Formula	Space group	System	Theory	Remark	Result	expt.
TiNbO3	R-3	-	r²SCAN	-	computed energy band gap 0.0 eV	-
LiNbO3-type ZnTiO3	-	(11-20) facet	r2SCAN+U	-	ΔE_ads(NH3) at a metal/metalloid cation site -1.41 eV	-
BaCrO4	I41/a	(101) facet, no spin	r²SCAN	perhaps lowered by a distortion	surface energy 0.5 J/m^2	-
Heusler Co2MnSn	-	-	r²SCAN	-	formation energy from the elements -0.1 eV/atom	formation enthalpy -62.5 kJ/mol (give or take 0.029, at 298 K, by direct synthesis calorimetry)
HfSnN2	R3m	-	HSE	-	computed direct gap E_g^dir 2.30 eV; computed band-gap energy (incl. SOC) 1.22 eV	-
BeSiN2	P-4m2	-	r²SCAN	-	volume 8 Å3/atom	BeSiN2 (Pna21): volume 8.36 Å³/atom (diffraction)
Ti6InGa	Pm-3	-	r²SCAN	-	volume 17 Å3/atom	-
Rb2K4Mg3Si3Te6Se6	P-421m	(110) facet	HSE06, as a correction to r2SCAN+rVV10	-	ionisation potential at the HSE06 level 4.03 eV; electron affinity χ calculated with HSE06 1.79 eV	-
HfAsN	Cmcm	-	r²SCAN	-	formation energy from the elements -1.2 eV/atom	-
Ti3Cd2B4	P-3m1	(0001) surface, slab: large	RPBE	-	adsorption energy of atomic hydrogen at the GGA-RPBE level 0.36 eV	-
Ga3TcN4	Pmn21	-	r²SCAN	-	volume 12 Å3/atom	-
Ag7ZnGa7MoTe4S12	P1	-	HSE	-	computed energy band gap 1.4 eV	-
Li8Sr8Mg2Ga8Al13SiN31	P1	-	r²SCAN	-	formation energy from the elements -1.1 eV/atom	-
BePtBr6	P-1	Li at the Be position (LiBe)	r2SCAN+rVV10, against HSE06's band edges	relaxed again to a volume 8% smaller than its try's	depth of the defect's deepest level from the nearer band edge 0.80 eV; acceptor CTL w.r.t. VBM 0.80 eV	-
Rb2SnTe5	I4/mcm	-	a fit to the RPA's screening (on r2SCAN's bands)	-	inverse range of the dielectric screening 1.10 Å⁻¹	-
UZr3C4	I4132	(100) facet	r²SCAN	on (100), with the saddle 0.15 eV below the gas	NH3 dissociation barrier starting from the gas-phase molecule at the r2SCAN level 0.00 eV	-
Na5SiO3N	P21/m	-	r²SCAN	-	computed direct gap E_g^dir 2.19 eV	-
Hf11MoN16	P-4	-	r2SCANh	-	formation energy from the elements -1.6 eV/atom	-
MgMn4N5	P1	-	r²SCAN	-	formation energy from the elements -0.5 eV/atom	-
TaGa3	P6/mmm	-	r²SCAN	-	shear modulus 90.8 GPa; Young's modulus 224 GPa	-
Ag12Ti5SnS18	P1	-	r2SCAN+rVV10	-	volume 20 Å3/atom	-
CS2	Cmce	-	r2SCAN+rVV10	-	volume 25 Å3/atom	-
Mg6AsPN2	R32	-	r2SCAN+rVV10	-	magnetic moment 0.0 Bohr magnetons per atom	-
Ga2TaSbO8	P2/c	-	HSE06 with spin-orbit coupling where it matters, at 300 K	-	HSE06 electron DOS mass 4.16 m_0	-
TlRh3O6	Cmcm	-	r²SCAN	-	ρ_calc 6.56 g/cm3; formation energy with respect to competing phases 56 meV per atom; cohesion energy 4.42 eV/atom; DOS(E_F) 0.70 per eV per atom	-
ZnIn2SnN4	I-42m	-	the study of doping limits (r2SCAN, against HSE06's band edges)	-	p-type pinning level E_pin − E_VBM 1.36 eV; upper limit of the Fermi level under n-type doping, measured down from the CBM -1.16 eV	-
Li2InGaTe4	I-4	-	r2SCAN+rVV10	-	shear modulus 13 GPa; Young's modulus 34 GPa	-
Hf6Ta3Sn4C6	P-3m1	(0001) facet	GGA-PBEsol	-	work function Φ 5.0 eV	-
Cd2Zr3O8	C2/m	(100) facet	r²SCAN	-	surface energy 0.5 J/m^2	-
NaNbSb	P4/nmm	-	r2SCAN+rVV10	-	shear modulus 23 GPa; Young's modulus 59 GPa	-
Ta12Sb3Se2	Cmmm	-	r²SCAN	-	formation energy from the elements -0.1 eV/atom	-
Ba2Be2ZrO6	C2/m	-	r²SCAN	-	shear modulus 43 GPa; Young's modulus 115 GPa	-